Calculated properties

Task: estimate the HSE06+D3 result for Al2S3 [R3m].
Answer: cell volume per atom 18.7 Å^3/atom

Task: estimate the DFT (r2SCAN) result for a neutral N-site vacancy in cubic Ti<sub>7</sub>WN<sub>8</sub> [P-43m, no. 215] (N-rich growth conditions).
Answer: E<sub>form</sub> 0.63 eV

Q: What does DFT (r2SCAN) give for triclinic Mg<sub>10</sub>V<sub>2</sub>O<sub>13</sub> [P-1, no. 2]?
A: The bulk elastic modulus is 162 GPa.

Task: estimate the r2SCANh result for triclinic MgUHf<sub>22</sub>O<sub>24</sub>N<sub>16</sub> [P1, no. 1].
Answer: formation enthalpy -2.94 eV per atom

Q: What does DFT (r2SCAN) give for LiInO2 [P2]?
A: The formation enthalpy is -1.93 eV per atom.

Q: What does DFT (r2SCAN) give for tetragonal Mg<sub>2</sub>WPt<sub>9</sub> [P4/mmm, no. 123]?
A: The bulk elastic modulus is 230 GPa.

Task: estimate the DFT (r2SCAN) result for monoclinic Sc<sub>3</sub>Zr<sub>4</sub>N<sub>8</sub> [C2/m, no. 12].
Answer: magnetization M 0.00 Bohr magnetons per atom

Q: What does r2SCAN+rVV10 give for orthorhombic BaCu<sub>2</sub>ZrS<sub>4</sub> [P222<sub>1</sub>, no. 17]?
A: The cell volume per atom is 24.8 Å^3/atom.

Task: estimate the hybrid DFT (HSE06) result for MgAlSbTe [Pca21].
Answer: calculated direct band gap 2.60 eV and calculated band gap with SOC 2.21 eV

Task: estimate the DFT (r2SCAN) result for orthorhombic Ag<sub>47</sub>SbS<sub>24</sub>(1 2 0) surface [Amm2, no. 38].
Answer: γ<sub>surf</sub> 0.32 J/m2

Task: estimate the DFT (r2SCAN) result for InAlF4 [C2/c].
Answer: density 4.50 g/cm3, E<sub>hull</sub> (compound itself excluded from the hull) 20 meV per atom and atomization energy per atom 4.76 eV per atom

Q: What does DFT (r2SCAN) give for Cu3Sb [I-43d]?
A: The bulk elastic modulus is 81 GPa.

Q: What does r2SCAN+rVV10 give for monoclinic BaSrC<sub>3</sub>(0 0 1) surface [P2<sub>1</sub>/m, no. 11]?
A: The γ<sub>surf</sub> is 0.70 J/m2.

Task: estimate the DFT (r2SCAN) result for Pt2Te3 [R-3c].
Answer: rigidity modulus 26 GPa and Young's modulus 72 GPa

Q: What does RPBE give for monoclinic V<sub>8</sub>GeSi<sub>9</sub>As<sub>6</sub>(0 0 1) surface [Cm, no. 8]?
A: The hydrogen adsorption energy calculated with the RPBE functional is -0.11 eV, the sulfur adsorption energy calculated with the RPBE functional is -0.52 eV and the ΔE_H* − ΔE_S* (RPBE) is 0.41 eV.

Task: estimate the DD-r2SCANH result for orthorhombic CaTiO3 [Pnma].
Answer: offset of the lowest direct gap above the band gap computed with DD-r²SCANH 0.00 eV

Q: What does DFT (r2SCAN) give for the (001) face of DyCo₂Ga [Pmma] (remark: on (001), N next to Dy, H to Dy and Ga)?
A: The dissociative adsorption barrier of gas-phase NH<sub>3</sub> (r2SCAN) is 0.08 eV, the r2SCAN activation energy for dissociation of adsorbed NH<sub>3</sub> is 1.07 eV, the r2SCAN TS energy for NH<sub>3</sub> dissociation relative to the gas-phase molecule and clean surface is 0.08 eV and the DFT-r2SCAN energy of side-by-side NH<sub>3</sub> dissociation products is -1.11 eV.

Q: What does DFT (r2SCAN) give for hexagonal YTh<sub>2</sub>(21-30) surface [P6/mmm, no. 191]?
A: The E<sub>vac</sub> − E<sub>F</sub> is 3.42 eV.

Task: estimate the r2SCAN+rVV10 result for the (4-3-11) surface of FeZr6Br12 [R-3].
Answer: γ<sub>surf</sub> 0.26 J/m2

Task: estimate the r2SCAN+U result for CuMo2O6 [Amm2].
Answer: bulk elastic modulus 114 GPa

As measured, Mo2N (I41/amd) has a volume of 11.76 Å³/atom (diffraction).
Task: estimate the DFT (r2SCAN) result for orthorhombic Mo<sub>2</sub>N [Cmcm, no. 63].
Answer: cell volume per atom 12.0 Å^3/atom

Task: estimate the r2SCAN+rVV10 result for trigonal Bi<sub>8</sub>Mo<sub>7</sub>Se<sub>14</sub>S<sub>12</sub> [P3, no. 143] (elements: metals).
Answer: lowest formation energy of an A<sub>B</sub> + B<sub>A</sub> antisite defect pair 7.14 eV

Q: What does DFT (r2SCAN) give for orthorhombic Ti<sub>9</sub>Ru<sub>15</sub>Ge<sub>8</sub> [Amm2, no. 38]?
A: The formation enthalpy is -0.72 eV per atom.

Task: estimate the r2SCAN+rVV10 result for Ca2TeSe [P63/mmc].
Answer: bulk elastic modulus 47 GPa

When CuB2O4 (I-42d) is measured, the density is 3.859 g/cm³ (298 K).
Q: What does DFT (r2SCAN) give for copper metaborate [#56]?
A: The density is 3.93 g/cm3, the E<sub>hull</sub> (compound itself excluded from the hull) is 98 meV per atom and the atomization energy per atom is 5.94 eV per atom.

Task: estimate the DFT (r2SCAN) result for the (001) surface of Sn(PO4)F [P4/n].
Answer: ionization potential 8.58 eV

Q: What does DFT (r2SCAN) give for trigonal Na<sub>4</sub>Ca<sub>2</sub>GeSe<sub>2</sub> [P-3m1, no. 164]?
A: The density is 2.67 g/cm3, the E<sub>hull</sub> (compound itself excluded from the hull) is 29 meV per atom and the atomization energy per atom is 3.01 eV per atom.

Q: What does DFT (r2SCAN) give for Cu2CdSn3S8 [R-3m] (no spin)?
A: The density is 4.61 g/cm3 and the atomization energy per atom is 3.52 eV per atom.

Q: What does r2SCAN+rVV10 give for orthorhombic Mo<sub>8</sub>TcBi [Cmcm, no. 63] (non-spin-polarized)?
A: The density is 10.54 g/cm3, the atomization energy per atom is 5.69 eV per atom and the N(E<sub>F</sub>) is 0.459 per eV per atom.

Q: What does hybrid DFT (HSE06) give for tetragonal Ti<sub>2</sub>CuAu<sub>3</sub>In<sub>2</sub> [P-4m2, no. 115]?
A: The calculated electronic band gap is 0.00 eV.

Q: What does OFR2 give for cubic CoRh<sub>2</sub>Zn [Fm-3m, no. 225]?
A: The cell volume per atom is 13.0 Å^3/atom.

Task: estimate the r2SCAN, against HSE06's band edges result for an interstitial H atom in tetragonal Mg<sub>5</sub>Zn<sub>5</sub>Te<sub>6</sub>Se<sub>4</sub> [P-4m2, no. 115].
Answer: donor level below the CBM 1.47 eV, acceptor energy level E<sub>A</sub> measured from the top of the valence band 0.72 eV, deepest defect level measured from the nearest band edge 0.72 eV and formation energy of H_i⁺ at the VBM 1.09 eV